DFT results

Within r²SCAN+D4, H4 N1 P1 [P2₁/c] is found to have a theoretical density of 1.23 g/cc.
Within PBE, Ca3La2Pb3 [P63/mcm] is found to have a ΔHf of -0.58 eV/atom.
Within PBE, BaNdCo2O6 [P4/mmm] (remark: 4f levels left out) is found to have a calculated VBM–CBM gap of 0.00 eV.
Co2 Ga1 Ge2 [P3̄m1] was studied in r2SCAN, where its magnetic moment per atom equals 0.00 μ_B/atom.
Within a learned potential, on a structure that the potential relaxed and DFT didn't, CuBe3S4 [I-42m] is found to have a MLIP-relaxed volume (no DFT relaxation) of 15.02 A^3/atom, a MLFF formation energy E_form of the MLFF-optimised structure without DFT re-optimisation of -0.946 eV/atom and a machine-learned force field energy above the hull of competing phases (MLFF-optimised geometry, not optimised by DFT) of 105 meV atom⁻¹.
Ba2 Ca1 Mg1 Sn2 [P4̄m2] was studied in HSE06, where its calculated lowest direct bandgap equals 0.39 eV.
Within r2SCAN, Cu7 O6 [R3̄m] is found to have an atomic volume of 12.8 A^3/atom.
Within r2SCAN, LiV3O6 [Pnnm] is found to have a calculated VBM–CBM gap of 0.00 eV.
Within HSE06, NaLaS2 [I41/amd] is found to have a calculated lowest direct bandgap of 3.31 eV.
Sc1 Te2 Tl1 [R3̄m] was studied in HSE06, where its ΔHf equals -1.08 eV/atom.
Within r²SCAN+rVV10, CuCl₂ (copper dichloride) [P4₂/mnm] is found to have a ΔHf of -0.79 eV/atom. In the lab, CuCl2 (C2/m) shows a formation enthalpy of -220.1 kJ/mol, or -0.7604 eV/atom (298 K).
Within r2SCAN, Ag1 F6 Na1 Rb2 [Fm3̄m] is found to have a largest atomic magnetic moment of 0.96 μ_B, a net magnetization of 0.00 T and an energy gain of the FM state over the most stable alternative spin configuration of -6 meV per magnetic atom.
antifluorite sodium monosulfide was studied in HSE06, where its calculated VBM–CBM gap equals 3.57 eV.
Within PBE, Co2 Si1 Ti1 [Fm3̄m] is found to have a largest atomic magnetic moment of 1.02 μ_B, a net magnetization of 0.49 T, a magnitude of the spin polarization at the Fermi level of 99 % and an energy gain of the FM state over the most stable alternative spin configuration of 64 meV per magnetic atom. Experimentally, it has a saturation moment per atom of 0.49 μB (L2_1 Heusler, 5 K, SQUID magnetometry).
Al1 Fe2 Hf1 [Fm3̄m] was studied in r2SCAN, where its magnetic moment per atom equals 0.00 μ_B/atom.
Within r²SCAN+D4, ordered Ga₀.₅Al₀.₅Te [Pna2₁] is found to have an atomic volume of 31.0 A^3/atom.
Ce1 Cs1 S2 [R3̄m] was studied in r2SCAN, where its largest atomic magnetic moment equals 1.00 μ_B, its net magnetization equals 0.09 T and its energy gain of the FM state over the most stable alternative spin configuration equals 0.0 meV per magnetic atom.
Within HSE06, Ag1 P2 S6 Sc1 [P3̄1c] is found to have a calculated VBM–CBM gap of 3.06 eV.
Within r2SCAN, Cs2LiMnO4 [Cmc21] is found to have a theoretical density of 4.39 g/cc, a signed distance to the hull of all other phases (positive above) of -20 meV atom⁻¹ and a cohesive energy (E_coh) of 4.16 eV/atom.
Within HSEsol, RbTaS3 [P63mc] is found to have an atomic volume of 25.9 A^3/atom.
Ni2 O6 Te1 [P4₂/mnm] was studied in r²SCAN+U (remark: the magnetic order is undecided), where its magnetic moment per atom equals 0.22 μ_B/atom.
Within r²SCAN+rVV10, MgZn2BeTe4 [I-4] is found to have an atomic volume of 27.8 A^3/atom.
alpha-iron(II) sulphate was studied in PBE0, where its electronic band gap at the PBE0 level equals 4.76 eV.
Within r2SCAN, HfSiS [Pnma] is found to have a theoretical density of 7.68 g/cc, a signed distance to the hull of all other phases (positive above) of 261 meV atom⁻¹, a cohesive energy (E_coh) of 5.66 eV/atom and a D(EF) of 0.13 per eV per atom.